First-principles data

YRe2GeC (space group #63)
functional: PET-OMat-S (machine-learned potential)
cell volume per atom: 16.3 Å^3/atom

TiHfCN (space group R3m), B substituting for C, 1 in 7
functional: RPBE
electronic DOS in a window of about ±0.4 eV centered on the Fermi energy: 0.280 states/eV per atom

YCu (space group Pm-3m), (110) surface, 7.4 Å film
functional: r²SCAN
electronic DOS in a window of about ±0.2 eV centered on the Fermi energy: 0.834 states/eV per atom

Ge2SbGaTe5 (space group #156)
functional: r²SCAN
electronic DOS in a window of about ±0.4 eV centered on the Fermi energy: 0.341 states/eV per atom

MgZnO2 (space group P4/mmm), (110) surface, 12.7 Å film
functional: rigid-ion Morse (force field)
surface energy: 1.05 J m-2

Li3Al2GaO6 (space group C2/m)
functional: GGA-PBEsol
cell volume per atom: 7.8 Å^3/atom

Ce2YO3 (space group P-3m1), Gd substituting for Y, 1 in 4
functional: GGA-PBEsol
energy of substitution: 0.05 eV

PtSn4(110) slab (space group #68), 11.2-Å-thick slab
functional: GGA-PBEsol
electronic DOS in a window of about ±0.2 eV centered on the Fermi energy: 0.450 states/eV per atom

Al3As2Sb (space group #156), neutral aluminum vacancy (next to 4 As), 24 atoms per supercell, pure elements as reference
functional: MS2
remark: doubtful: it includes the strain energy of another functional's geometry
formation enthalpy: 4.16 eV

ordered GaTe0.5Se0.5 (space group #160), sheet, 1-layer-thick film
functional: HSE06@PBE
remark: doubtful
electron affinity: 3.47 eV

ordered TiSi0.5Ge0.5(010) slab (space group #12), 3.6-Å-thick slab
functional: GGA-PBEsol
work function: 4.15 eV

Li3BS3 (space group #62), neutral lithium vacancy (site 2 of 2), calculated in a cell of 28 atoms
functional: PBEsol+D3(BJ)
remark: doubtful: the moment doesn't fit the electron count, so bands are partly filled on this k-mesh
theoretical largest gap near E_F: 2.749 eV
theoretical energy separation between the highest filled and lowest empty states: 0.000 eV

ZrTi3S2O6 (space group #12)
functional: GGA-PBEsol
E_f: -2.56 eV atom⁻¹

YNbSi4 (space group #38), neutral carbon in an interstitial position, 30 atoms per supercell, pure elements as reference
functional: PET-MAD-S 1.6 (machine-learned potential)
formation enthalpy: 2.21 eV

wurtzite BP(11-20) slab, 14.4-Å-thick slab
functional: HSE06@PBE
theoretical lowest direct bandgap: 2.002 eV
measured: BP (F-43m): smallest direct gap 4.25 eV (film, photo- and electroreflectance)

YNbO4 (space group #13)
functional: AM05
cell volume per atom: 12.1 Å^3/atom
measured: YNbO4 (C2/c): volume 12.36 Å³/atom (diffraction)

SnSi2Ge3 (space group #119)
functional: GGA-PBEsol
lowest optical phonon frequency at Γ (imaginary shown as negative): 57.87 cm^-1

Bi2Sb2SeTe5(010) slab (space group #8), 4.3-Å-thick slab
functional: GGA-PBEsol
average nearest-neighbor distance: 2.766 Å
film thickness (nucleus to nucleus): 4.964 Å
min. internuclear distance: 2.635 Å

Fe2O3(0001) slab (space group #167), 6.6-Å-thick slab
functional: GGA-PBEsol
remark: doubtful
surface energy: 1.44 J m-2
measured: Fe2O3 (haematite, R-3c): mean surface energy 1.357 J/m² (surface free energy in vacuo)

L12 Cu3Ag (space group Pm-3m)
functional: EAM (force field)
arithmetic mean of the Voigt and Reuss shear moduli: 48.94 GPa
VRH Young's modulus: 132.0 GPa
mixing energy relative to Ag and Cu in the Fm-3m structure: 95.55 meV/atom
Poisson's ratio (Voigt–Reuss–Hill average): 0.349
aggregate compressional wave velocity V_P: 4.752 km s⁻¹
shear sound speed (polycrystalline): 2.289 km s⁻¹

Zn5Se4Te (space group I-4m2)
functional: HSEsol
theoretical band-gap energy: 2.02 eV

LaTiNO2 (space group #24), zirconium on the lanthanum site, 1 of 6 replaced
functional: rev-vdW-DF2
remark: doubtful: it includes the strain energy of another functional's geometry
energy of substitution: 1.71 eV

Cd3SeTe2 (space group #5), neutral copper in an interstitial position, 24 atoms per supercell, pure elements as reference
functional: GGA-PBEsol
formation enthalpy: 1.09 eV

half-Heusler LuNiSb (space group F-43m), (110) surface, 4.4 Å film
functional: HSE
theoretical band-gap energy: 0.63 eV

FeCo2Ni5 (space group #6)
functional: GGA-PBEsol
a: 4.914 Å
lattice parameter b: 2.444 Å
lattice constant c: 6.969 Å
crystal density: 9.268 g/cm³
average nearest-neighbor distance: 2.440 Å
lattice angle β of the conventional cell: 90.03 degrees

wurtzite InN (space group P63mc), (10-10) surface, 6.1 Å film
functional: GGA-PBE
valence band maximum below the vacuum level: 5.13 eV

beta-Ge3N4(0001) slab, 6.2-Å-thick slab
functional: GGA-PBEsol
valence band maximum below the vacuum level: 6.27 eV

TlAuP2 (space group #160)
functional: GGA-PBEsol
electronic DOS in a window of about ±0.4 eV centered on the Fermi energy: 0.564 states/eV per atom

LaNiSi(110) slab (space group #109), 4.4-Å-thick slab
functional: GGA-PBE
work function: 3.00 eV

B-type Sc2O3 (space group #12), neutral scandium vacancy (site 1 of 3), 30-atom cell, O-rich growth conditions
functional: r²SCAN
remark: doubtful: it includes the strain energy of another functional's geometry
formation enthalpy: 4.12 eV

ordered InP0.5As0.5 (space group #1), neutral indium-on-arsenic antisite (site 3 of 3), 24 atoms per supercell, pure elements as reference
functional: PET-MAD-S 1.6 (machine-learned potential)
formation enthalpy: 2.42 eV

rhombohedral Sb
functional: GGA-PBEsol
remark: doubtful
electronic DOS in a window of about ±0.2 eV centered on the Fermi energy: 0.073 states/eV per atom